Pr2O2S (P-3m1): theory against experiment

Lattice constant a: calculated: DFT (PBEsol) 3.884 Å | lab: 3.974 Å (hexagonal)
Formation energy: calculated: DFT (PBEsol) -3.142 eV/atom; MACE-MPA-0 (machine-learned potential) -3.152 eV/atom; r²SCAN+D4 -3.567 eV/atom; r²SCAN+rVV10 -3.398 eV/atom; DFT (r2SCAN) -3.328 eV/atom | lab: -1743 kJ/mol, or -3.612 eV/atom (formation enthalpy, powder, average of compiled experimental values)
Density: calculated: DFT (PBEsol) 6.582 g/cm³; r²SCAN+rVV10 6.03 g/cm³; DFT (r2SCAN) 5.97 g/cm³ | lab: 6.16 g/cm³ (hexagonal); 6.21 g/cm³ (293 K)